We ran HSE12 on BeZnPbSiAs4 (I-4, no. 82) and found that its theoretical band gap is 0.58 eV. We ran HISS on In2Ga2STe3 (P3m1, no. 156) ((0001) biaxial strain, ε = +3%) and found that its theoretical band gap is 0.82 eV. We ran WC on SnSi2Ge3 (I-4m2, no. 119) (uniaxial [001] strain of -1%) (remark: doubtful: the gap is so narrow that the bands may be crossed or inverted) and found that its theoretical smallest direct gap is 0.111 eV. We ran DFT-LDA on AlSnSe3 (P-31m, no. 162) and found that its volume is 24.5 Å³ per atom. When Ag2GaBTe3Se (P1, no. 1) is calculated with vdW-DF3-opt2 (remark: doubtful: it includes the strain energy of another functional's geometry), the formation energy is -0.05 eV per atom. When H2AsPZrO6 (P3m1) is calculated with r2SCAN+D3(BJ) (remark: doubtful: the cell and its end members may not have kept one structure), the energy of mixing from H2P2ZrO6 and H2As2ZrO6 in the P-3m1 structure is 1.886 meV/atom. When Y6C3Se2S (C2/m, no. 12) (under an applied pressure of 3 GPa) is calculated with r2SCAN meta-GGA, the longest distance from S to its first shell of neighbours is 2.844 Å and the change in volume is -2.657 %. When Ir4NiPd3Si4 (I-42m) is calculated with DFT-LDA, the density of states within about 0.4 eV of the Fermi level is 0.664 states/eV per atom. We ran AM05 on Mo2BP (P63/mmc) and found that its density of states within about 0.2 eV of the Fermi level is 0.590 states/eV per atom. We ran SOGGA on IrAgIn2 (Pmmm, no. 47) and found that its volume is 17.6 Å³ per atom. When Li2O (Fm-3m) (+1.5% uniaxial strain along [111]) is calculated with DFT (PBEsol), the volume is 8.1 Å³ per atom. When unstrained Li2O (Fm-3m) is measured, the volume is 8.26 Å³/atom (diffraction). We ran r2SCAN meta-GGA on Cd4SSe2Te (R3m, no. 160) (+2% biaxial strain in (10-10), no Poisson relaxation) and found that its theoretical band gap is 0.27 eV. When HfRh2Zn (I4/mmm, no. 139) (in the unit cell of TaRh2Zn) is calculated with r2SCAN meta-GGA, the theoretical band gap is 0.00 eV. We ran r2SCAN meta-GGA on Cd2Zn3S4Se (I-4m2, no. 119) and found that its theoretical band gap is 1.76 eV. When NbHgI4 (C2/m, no. 12) is calculated with DFT-LDA (remark: doubtful: it relaxed to a cell whose proportions differ from the given one's by over 8%), the formation energy is -0.79 eV per atom. We ran r2SCAN meta-GGA on AgCuBi (I4mm, no. 107) (remark: doubtful: differences from other cells or methods may come from unequal k-meshes, smearings or other settings; without LO-TO splitting) and found that its highest zone-center phonon is 137 cm⁻¹. When K2PbSe2 (P-3m1) is calculated with DFT (PBEsol) (remark: doubtful), the hole mass (harmonic mean over directions) is 1.358 m_e. When Cd5HgSe6 (P3m1, no. 156) is calculated with HSE06 hybrid DFT, the theoretical band gap is 1.05 eV. When KLiTlSb (R3m, no. 160) is calculated with PET-OMat-S (machine-learned potential), the elastic constant C44 is 5.50 GPa, the Poisson's ratio (Hill average) is 0.264, the longitudinal speed of sound in a polycrystal is 2.314 km/s, the transverse speed of sound in a polycrystal is 1.311 km/s and the elastic Debye temperature is 134.5 K. We ran DFT (PBEsol) on MgCrCl6 (R-3, no. 148) (remark: without LO-TO splitting) and found that its highest zone-center phonon is 321 cm⁻¹. When InAl2GaBAs5 (Cm, no. 8) (+3% biaxial strain in (001), no Poisson relaxation) is calculated with GLLB-SC, the theoretical smallest direct gap is 0.968 eV. When B3PAsSb (Cm, no. 8) is calculated with DFT (PBEsol), the bulk modulus is 135 GPa. We ran optB86b-vdW on Cd5HgTe6 (P31m, no. 157) (remark: doubtful: it includes the strain energy of another functional's geometry) and found that its energy of mixing from CdTe and HgTe in the P63mc structure is 2.113 meV/atom. We ran HSE06 hybrid DFT on Ta2Nb5 (R-3m, no. 166) and found that its theoretical band gap is 0.00 eV. We ran SevenNet-l3i5 (machine-learned potential) on AgSb (Amm2, no. 38) (remark: doubtful: it relaxed to a cell whose proportions differ from the given one's by over 8%) and found that its formation energy is 0.12 eV per atom. We ran PBEsol+SOC on NbTi3N4 (Pmmm) (on the lattice of HfTi3N4) and found that its density of states within about 0.2 eV of the Fermi level is 0.429 states/eV per atom. When CoPt2Ni (P4/mmm) is calculated with DFT-LDA, the density of states within about 0.2 eV of the Fermi level is 1.415 states/eV per atom, the mean Fermi velocity is 2.962 10⁵ m/s, the spin polarisation near the Fermi level is -49.46 % and the largest spin moment on one atom is 1.728 μB. When TaMoSe2Te2 (P3m1, no. 156) ((0001) biaxial strain, ε = -0.8%) is calculated with BEEF-vdW, the volume is 25.0 Å³ per atom. We ran DFT (PBEsol) on tetragonal KN3 and found that its static dielectric constant is 5.8. Measurements on it find a static permittivity of 6.9. We ran PBEsol+SOC on FeC2N2SeS (Cm, no. 8) (remark: not the ground state) and found that its magnetic moment is 0.57 μB per atom. When RaBaSe2 (R-3m) is calculated with DFT (PBEsol), the theoretical smallest direct gap is 2.066 eV. When TiMnCoSn (F-43m, no. 216) ((001) biaxial strain, ε = +3%) is calculated with HISS (remark: doubtful), the theoretical smallest direct gap is 1.677 eV.